Sn8NiRu in I-4c2; SevenNet-0 (machine-learned potential); Voigt–Reuss–Hill shear modulus: 12.74 GPa; E_Hill: 35.88 GPa; single-crystal elastic constant C11: 88.32 GPa; single-crystal elastic constant C12: 61.70 GPa; single-crystal elastic constant C13: 51.34 GPa; single-crystal elastic constant C33: 85.27 GPa
Mn2CaTe3 in P-3m1; PBE (remark: not the ground state); DOS near EF (about ±0.2 eV): 0.324 states/eV per atom; spin polarization around the Fermi energy: 10.24 %; maximum atom-resolved spin moment: 4.165 μ_B
ScAlN2 in R-3m, +1.2% biaxial strain in the (10-10) plane; MACE-MPA-0 (machine-learned potential); E_strain: 3.929 meV/atom; average in-plane stress (σxx + σyy)/2 (tensile > 0): 5.139 GPa
TiZr2GeO8 in Cm, +1% equibiaxial strain in (100); LDA; E_strain: 1.804 meV/atom; average in-plane stress (σxx + σyy)/2 (tensile > 0): 2.189 GPa
hexagonal-diamond germanium, uniaxially strained by +2.4% along [11-20]; GFN1-xTB (tight binding); lowest zone-centre optic mode frequency (negative when imaginary): 49.11 cm^-1
InAlCuO4 in R3m; PBEsol; DOS near EF (about ±0.2 eV): 0.412 states/eV per atom; spin polarization around the Fermi energy: -80.96 %; maximum atom-resolved spin moment: 0.606 μ_B
zinc-blende GaN in F-43m, +1.5% biaxial strain in the (001) plane, other dimensions held; GW (G0W0@PBE); computed minimum direct band gap: 2.317 eV [experiment: unstrained GaN (sphalerite, F-43m): band gap = 3.27 eV]
GeBiInTe4, atomically thin sheet, +2.4% uniaxial strain along the shortest lattice vector, other dimensions fixed; PBEsol (remark: doubtful); electron work function: 5.27 eV
W3Mo in P2/m; PBEsol; average volume per atom: 15.6 Å³ per atom
MnP-type nickel monosilicide, pressurized to 2 GPa; PBEsol; average volume per atom: 11.7 Å³ per atom [experiment: NiSi (Pnma) at ambient pressure: volume = 12.15 Å³/atom (diffraction)]
AlScBiN3 in P3m1; PBE (remark: doubtful: it includes the strain energy of another functional's geometry); formation energy per atom: -0.52 eV atom⁻¹
Si4CGe3 in Amm2, -0.5% uniaxial strain along [010]; MACE-MPA-0 (machine-learned potential); average volume per atom: 18.5 Å³ per atom